{"compound": "MnBiSbTe4", "space_group": "R3m", "system": "sheet, 1 layer", "method": "SCAN", "total magnetic moment per atom [μB per atom]": 0.71}
{"compound": "FeNiTlS2", "space_group": "I-4m2", "method": "GGA-PBE", "remark": "not the ground state", "total magnetic moment per atom [μB per atom]": 0.41}
{"compound": "Mg3FeSi2O8", "space_group": "Pmc21", "method": "LAK", "total magnetic moment per atom [μB per atom]": 0.29}
{"compound": "Fe2Ni", "space_group": "I4/mmm", "method": "GGA-PBE", "total magnetic moment per atom [μB per atom]": 1.86}
{"compound": "H2NiO2", "space_group": "P-3m1", "system": "2D sheet, 4-layer slab", "method": "LDA+U", "total magnetic moment per atom [μB per atom]": 0.40}
{"compound": "Mn2SiGe", "space_group": "P21", "system": "(1 0 0) slab, slab thickness = 13.8 Å", "method": "r²SCAN", "total magnetic moment per atom [μB per atom]": 1.16}
{"compound": "B20 MnSi", "experimental value": "saturation moment per atom 0.2 μB (cubic B20, single crystal, SQUID magnetometry)", "method": "PW91", "total magnetic moment per atom [μB per atom]": 0.44}
{"compound": "HfVTe4", "space_group": "P2/m", "system": "sheet, 2 layers", "method": "vdW-DF-cx", "total magnetic moment per atom [μB per atom]": 0.23}
{"compound": "MnCoPd2", "space_group": "Pmmm", "method": "r²SCAN", "total magnetic moment per atom [μB per atom]": 1.69}
{"compound": "CdCoO2", "space_group": "R-3m", "system": "(10-10) slab, slab thickness = 5.3 Å", "method": "r²SCAN", "total magnetic moment per atom [μB per atom]": 0.70}
{"compound": "FePtNi", "space_group": "Imm2", "method": "GGA-PBE", "total magnetic moment per atom [μB per atom]": 1.25}
{"compound": "fcc Co", "system": "(0 0 1) slab, slab thickness = 8.8 Å", "method": "GGA-PBEsol", "total magnetic moment per atom [μB per atom]": 1.69}
{"compound": "Fe2CoCu", "space_group": "Pmmm", "method": "GGA-PBEsol", "total magnetic moment per atom [μB per atom]": 1.70}
{"compound": "O'3-NaNiO2", "method": "optB88-vdW", "total magnetic moment per atom [μB per atom]": 0.25}
{"compound": "VAu4", "space_group": "I4/m", "system": "(1 1 0) slab, slab thickness = 9.2 Å", "method": "GGA-PBEsol", "total magnetic moment per atom [μB per atom]": 0.51}
{"compound": "MnCo2Si", "system": "(110) thin film, around 8 angstroms thick, outermost cobalt swapped out for nickel", "method": "GGA-PBEsol", "total magnetic moment per atom [μB per atom]": 1.12}
{"compound": "cubic perovskite SrFeO3", "space_group": "Pm-3m", "experimental value": "saturation moment per atom 0.7 μB (in a saturating field, 4 K, pulsed-field magnetization along [111])", "method": "HSE", "total magnetic moment per atom [μB per atom]": 0.80}
{"compound": "MoNiSi", "system": "(110) thin film, thickness: approx. 10 Å, indexing: ordered cell, substitution: Nb for outermost Mo", "method": "PW91", "total magnetic moment per atom [μB per atom]": 0.12}
{"compound": "Ba2Sr2IrRhO8", "space_group": "Amm2", "method": "r2SCAN+rVV10", "total magnetic moment per atom [μB per atom]": 0.15}
{"compound": "CrF2", "space_group": "P21/c", "method": "r²SCAN", "total magnetic moment per atom [μB per atom]": 1.33}
{"compound": "CsMnP", "space_group": "P4/nmm", "system": "(1 0 0) slab, slab thickness = 7.6 Å", "method": "GGA-PBEsol", "total magnetic moment per atom [μB per atom]": 0.71}
{"compound": "Pd", "system": "(10-10) film, about 9 Å thick, with Co for the outermost Pd", "method": "GGA-PBE", "total magnetic moment per atom [μB per atom]": 1.12}
{"compound": "Fe3CoPdNi", "space_group": "Amm2", "system": "(0 1 0) slab, slab thickness = 3.7 Å", "method": "GGA-PBEsol", "total magnetic moment per atom [μB per atom]": 1.96}
{"compound": "CsCl-type FeRh", "system": "(1 1 0) slab, slab thickness = 10.5 Å", "method": "DFT-LDA", "total magnetic moment per atom [μB per atom]": 2.07}
{"compound": "Co2Sb", "space_group": "P4/nmm", "system": "(100) surface, 3.7 Å film", "method": "GGA-PBEsol", "total magnetic moment per atom [μB per atom]": 0.88}
{"compound": "Ni3Fe", "space_group": "Pmmn", "experimental value": "Ni3Fe (Cu3Au type, Pm-3m): saturation moment per atom 1.2 μB (0 K, ordered state)", "method": "r²SCAN", "total magnetic moment per atom [μB per atom]": 1.25}
{"compound": "Pd3Fe", "space_group": "Pmmn", "system": "(100) surface, 6.7 Å film", "method": "GGA-PBE", "total magnetic moment per atom [μB per atom]": 1.05}
{"compound": "bcc Fe", "system": "(1 1 1) slab, slab thickness = 4.1 Å", "method": "GGA-PBEsol", "total magnetic moment per atom [μB per atom]": 2.76}
{"compound": "YNi", "system": "(001) thin film, around 11 angstroms thick, outermost nickel swapped out for chromium", "method": "PW91", "total magnetic moment per atom [μB per atom]": 0.53}
{"compound": "CoAl", "system": "(001) film, about 12 Å thick (on the ordered crystal's own axes)", "method": "r²SCAN", "total magnetic moment per atom [μB per atom]": 0.50}
{"compound": "Cr2SeTe", "space_group": "P4mm", "system": "sheet, 3 layers", "method": "GGA-PBE", "remark": "doubtful", "total magnetic moment per atom [μB per atom]": 0.14}
{"compound": "TiOF", "space_group": "R-3m", "system": "(0001) slab, slab thickness = 17.3 Å", "method": "GGA-PBEsol", "total magnetic moment per atom [μB per atom]": 0.33}